First-principles data

We ran r²SCAN on the (101) surface of Be4P2S [I-4m2] and found that its surface energy is 0.69 J/m². We ran r²SCAN on H3IrTb [Cmcm] (remark: 4f moments left out) and found that its net moment is 0.00 μB per atom. We ran r²SCAN on CsSrI3 [Pnma] and found that its density is 3.96 g/cm³, its energy above competing phases is 5 meV/atom and its cohesive energy is 3.16 eV/atom. Experiment gives CsSrI3 (Cmcm) a density of 4.25 g/cm³ (single crystal, Eu-doped). When HgMg2O3 [R-3m] is calculated with r2SCAN+rVV10, the net moment is 0.00 μB per atom. We ran r²SCAN on InSi [P-3m1] and found that its energy of formation is 0.10 eV per atom. We ran r²SCAN on ZnAl2Se4 [P-42c] and found that its volume is 26.5 Å³ per atom. Experimentally, ZnAl2Se4 (I-4) has a volume of 23.58 Å³/atom (diffraction). We ran r²SCAN on VMn2C [Pnma] and found that its volume is 10.1 Å³ per atom. When Mn13Si2 [Cmmm] is calculated with r²SCAN, the energy of formation is -0.05 eV per atom.